{"formula": "SrZrCo₄Ge₄", "sg": "C2/m, #12", "case": "biaxially strained by +1.5% in the (010) plane", "xc": "PBEsol", "lattice parameter a [angstrom]": 10.98, "cell length b [angstrom]": 3.848, "unit cell dimension c [angstrom]": 7.907, "crystal density [g/cm3]": 7.501, "average nearest-neighbour interatomic distance [angstrom]": 2.436, "minimum distance from Ge to its nearest neighbors [angstrom]": 2.277}
{"formula": "Ir₄CoCu₄Al₇", "sg": "Cmm2, #35", "xc": "LDA", "longest Al–neighbour distance in the first coordination sphere [angstrom]": 3.089}
{"formula": "Li₈SnO₆", "sg": "R3̄, #148", "xc": "PBE", "calculated energy gap [eV]": 4.1}
{"formula": "VS₂", "sg": "P6₃/mmc, #194", "xc": "PBE+D3(BJ)", "near-Fermi-level density of states (DOS, window half-width ≈ 0.2 eV) [states/eV per atom]": 0.640, "spin polarization near the Fermi level [%]": -36.97, "largest local magnetic moment (spin contribution) [Bohr magnetons]": 0.623, "polarization-averaged intraband plasma energy [eV]": 2.443, "basal-plane Drude plasma energy ħω_p [eV]": 2.493, "unscreened plasma frequency along c [eV]": 2.339}
{"formula": "Cu₄WO₄", "sg": "I4/mmm, #139", "xc": "MACE-MPA-0 (machine-learned potential)", "remark": "without LO-TO splitting", "highest-frequency Γ mode without LO–TO splitting [cm⁻¹]": 543}
{"formula": "LiO", "sg": "P4₂/mmc, #131", "case": "lattice fixed to that of AgO", "xc": "PBEsol", "average nearest-neighbour interatomic distance [angstrom]": 2.116, "average nearest-neighbor distance at the 4-coordinate Li site [angstrom]": 2.116}
{"formula": "KCuMnN₂", "sg": "P4̄m2, #115", "xc": "SevenNet-0 (machine-learned potential)", "stiffness matrix element C44 [GPa]": 3.58}
{"formula": "Zr3Ga2", "sg": "P4/mbm", "case": "+4.5% shear strain between [100] and [001]", "xc": "PBEsol", "near-Fermi-level density of states (DOS, window half-width ≈ 0.2 eV) [states/eV per atom]": 1.073, "energy difference ΔE with respect to the unstrained lattice [meV atom⁻¹]": 10.90, "shear stress [GPa]": 3.982}
{"formula": "wurtzite ZnO", "xc": "r2SCAN+D3(BJ)-ATM", "atomic volume [Å³ per atom]": 12, "expt.": "volume = 11.90 Å³/atom (293 K, diffraction)"}
{"formula": "TaVO5", "sg": "I4mm", "xc": "r2SCAN", "remark": "doubtful: it includes the strain energy of another functional's geometry", "E_f [eV atom⁻¹]": -2.6}
{"formula": "cubic SrTiO₃", "sg": "Pm3̄m, #221", "xc": "RPBE", "conduction-band effective mass [mₑ]": 0.61, "expt.": "electron mass = 1.8 mₑ (roughly, a density-of-states mass, at light doping, below 9 K, from the electronic specific heat, on Nb-doped single crystals)"}
{"formula": "Ta₂PbSiGe₄", "sg": "P4̄2m, #111", "case": "+2% biaxial strain in (001), no Poisson relaxation", "xc": "PBE", "near-Fermi-level density of states (DOS, window half-width ≈ 0.2 eV) [states/eV per atom]": 0.685, "energy difference ΔE with respect to the unstrained lattice [meV atom⁻¹]": 7.500, "average of the two in-plane principal stresses (tension taken as positive) [GPa]": 2.189}
{"formula": "CeB₅C", "sg": "P4mm, #99", "xc": "MACE-MPA-0 (machine-learned potential)", "E_f [eV atom⁻¹]": -0.4}
{"formula": "Ru4GeSi3", "sg": "R3", "xc": "PET-OMat-S (machine-learned potential)", "stiffness matrix element C44 [GPa]": 74.12, "ν_VRH": 0.307, "aggregate compressional wave velocity VP [km s⁻¹]": 5.881, "shear sound speed (polycrystalline) [km s⁻¹]": 3.103, "elastic-constant Debye temperature TD [K]": 432.5}
{"formula": "InGaO₃", "sg": "R32, #155", "xc": "r2SCAN", "remark": "doubtful", "hole effective mass mh* harmonically averaged over directions [mₑ]": 2.443}
{"formula": "Ba₂SrZrTi₂O₉", "sg": "Cmmm, #65", "xc": "rSCAN", "calculated energy gap [eV]": 2.6}
{"formula": "HfPtSe₂Te₂", "case": "nanosheet, in-plane εxx = εyy = -1.5%", "xc": "LDA", "energy difference ΔE with respect to the unstrained lattice [meV atom⁻¹]": 3.783, "average in-plane stress (tensile positive) [N/m]": -0.943}
{"formula": "HfZr₂SiO₈", "sg": "I4̄, #82", "case": "P = 20 GPa", "xc": "PBEsol", "conduction-band effective mass [mₑ]": 1.32}
{"formula": "BeCdZn₆S₈", "sg": "P4̄2m, #111", "xc": "PBE", "elastic-constant Debye temperature TD [K]": 348.3}
{"formula": "SnSiGe₂", "sg": "I4̄2d, #122", "case": "biaxially strained by -1.5% in the (001) plane", "xc": "PBEsol", "hole effective mass mh* harmonically averaged over directions [mₑ]": 0.070, "energy difference ΔE with respect to the unstrained lattice [meV atom⁻¹]": 4.268, "average of the two in-plane principal stresses (tension taken as positive) [GPa]": -1.818}
{"formula": "InGa4As2Sb3", "sg": "I-4m2", "xc": "PBEsol", "atomic volume [Å³ per atom]": 27}
{"formula": "CsCl-type RuSi", "sg": "Pm3̄m, #221", "xc": "SCAN", "remark": "without LO-TO splitting", "highest-frequency Γ mode without LO–TO splitting [cm⁻¹]": 238}
{"formula": "Rb₂Ca₂AsSb", "sg": "P4mm, #99", "xc": "MACE-MPA-0 (machine-learned potential)", "stiffness matrix element C44 [GPa]": 7.53, "ν_VRH": 0.288, "aggregate compressional wave velocity VP [km s⁻¹]": 3.336, "shear sound speed (polycrystalline) [km s⁻¹]": 1.819, "elastic-constant Debye temperature TD [K]": 180.6}
{"formula": "LaBiAl₂O₆", "sg": "R32, #155", "case": "P = 7.5 GPa", "xc": "PBEsol", "calculated energy gap [eV]": 2.8}